Within PET-OMat-S (machine-learned potential), La2FeAlO6 in R-3 (+2.4% strain applied along the [1-100] axis) is found to have a volume of 11.9 Å³ per atom.
As measured, CaIrO3 (post-perovskite, Cmcm) at ambient pressure has a band gap of 0.34 eV (resistivity). Within DFT (PBE), CaIrO3 in Cmcm (P = 4 GPa) is found to have a computed bandgap energy of 0.00 eV.
When TiO2 (I41/amd) is measured, a = 3.78, c = 9.52 Å (anatase) and the density is 3.9 g/cm³ (anatase, theoretical density). anatase TiO2 in I41/amd was studied in DFT (PBE), where its a-axis length equals 3.797 Å, its length of lattice vector c equals 9.698 Å, its density equals 3.794 g/cm³ and its nearest-neighbor distance averaged over all atoms equals 1.945 Å.
Within SevenNet-l3i5 (machine-learned potential), Hg3Al in I4/mmm (remark: doubtful: it relaxed to a cell whose proportions differ from the given one's by over 8%) is found to have a volume of 24.0 Å³ per atom.